PBE run on Tl₃AsSe₂S in Cm, No. 8, neutral As vacancy, 28-site supercell (remark: doubtful) finished: total magnetization of the cell = 0.202 μ_B, largest local magnetic moment (spin contribution) = 0.015 μ_B
r2SCAN run on GaAl₂As₃ in Cm, No. 8, neutral As vacancy (site 1 of 6), 36-site supercell finished: mean outward displacement of first-shell atoms from the defect site = -0.219 Å, greatest distance moved by any host atom = 0.375 Å
RPBE run on orthorhombic PtSi in Pnma, (001) surface, 14.9 Å film finished: electron work function = 4.65 eV; vs expt.: PtSi (Pnma): work function = 5.4 eV (approximate mid-value of reported values)
LDA run on TaMnRuAl in F-43m, No. 216, Cu incorporated on the Mn sublattice, doped with 25% copper (remark: doubtful) finished: DOS within ~0.4 eV of E_F = 0.559 states/eV per atom
optB88-vdW run on Zr₂Ir in I4/mcm, No. 140, (101) face, 8.5-Å-thick slab finished: γ_surf = 2.03 J/m^2
r2SCAN run on ordered Sc₀.₇₅Al₀.₂₅N in R-3m, No. 166, Pb incorporated on the Sc sublattice (site 1 of 2), site fraction 1/12 finished: energy of substitution = 8.05 eV
rev-vdW-DF2 run on rock-salt TiC in Fm-3m, No. 225, Mo incorporated on the Ti sublattice, site fraction 1/16 finished: DOS within ~0.4 eV of E_F = 0.234 states/eV per atom
PBE+D3 run on ordered ZnS₀.₅Se₀.₅ in P-4m2, No. 115, neutral Zn vacancy, 32-atom supercell, referenced to the pure elements (remark: doubtful: it includes the strain energy of another functional's geometry) finished: formation enthalpy = 3.53 eV
PBEsol run on IrCo₃Ni₂ in P-3m1, No. 164, (10-10) face, 8.8-Å-thick slab finished: γ_surf = 2.60 J/m^2
vdW-DF2 run on Sn3Si4 in R3m (remark: doubtful) finished: DOS within ~0.4 eV of E_F = 0.156 states/eV per atom
r2SCAN run on SrHfSi3O9 in P-6c2 finished: calculated electronic band gap = 5.40 eV
rev-vdW-DF2 run on 2H-MoTe₂, two-dimensional structure, 4L finished: conduction band minimum below the vacuum level = 4.18 eV; vs expt.: MoTe2 (P63/mmc): electron affinity = 4.14 eV (film, 5.6 nm, UPS valence edge combined with the Tauc gap)
HSE06 run on TiSiO₄ in P2₁, No. 4 finished: calculated electronic band gap = 5.82 eV
PBEsol run on α-MoB₂, (11-20) face, 7.6-Å-thick slab finished: DOS within ~0.2 eV of E_F = 0.637 states/eV per atom
revPBE run on ordered GeSe₀.₇₅S₀.₂₅, two-dimensional structure finished: conduction band minimum below the vacuum level = 3.25 eV
PBE run on MgO, (0001) slab, thickness: approx. 11 Å finished: conduction band minimum below the vacuum level = 2.22 eV
r2SCAN+SOC run on Pt₈S₄SbSe₁₁ in P3m1, No. 156 finished: DOS within ~0.4 eV of E_F = 0.216 states/eV per atom
PBE run on alpha-quartz GeO₂ in P3₂21, No. 154, (0001) face, 5.8-Å-thick slab finished: ionization potential (IP) = 8.18 eV
HSE06@PBE run on K2ClBr in R-3m finished: calculated electronic band gap = 6.04 eV
PBE run on Al2AsSb in P3m1 finished: lattice parameter a = 4.216 Å, lattice constant c = 6.949 Å, calculated density = 3.891 g/cm3, mean NN distance = 2.544 Å, minimum atomic pair distance r_min = 2.497 Å
TPSS run on LaRuSi in P4/nmm, No. 129, Sb incorporated on the Si sublattice, site fraction 1/8 finished: DOS within ~0.4 eV of E_F = 0.664 states/eV per atom
r2SCAN run on Na₂BaCdSb₂ in Pmc2₁, No. 26 finished: V/N = 31.4 Å³ per atom
HSE03 run on Li₂VAlO₄, (100) slab, roughly 10 angstroms thick, using the ordered phase's crystallographic axes, outermost vanadium atoms replaced by cobalt finished: ionization potential (IP) = 4.25 eV
PBE+rVV10L run on In in P6₃/mmc, No. 194, (10-10) face, 5.7-Å-thick slab finished: electron work function = 4.10 eV; vs expt.: In (I4/mmm): work function = 4 eV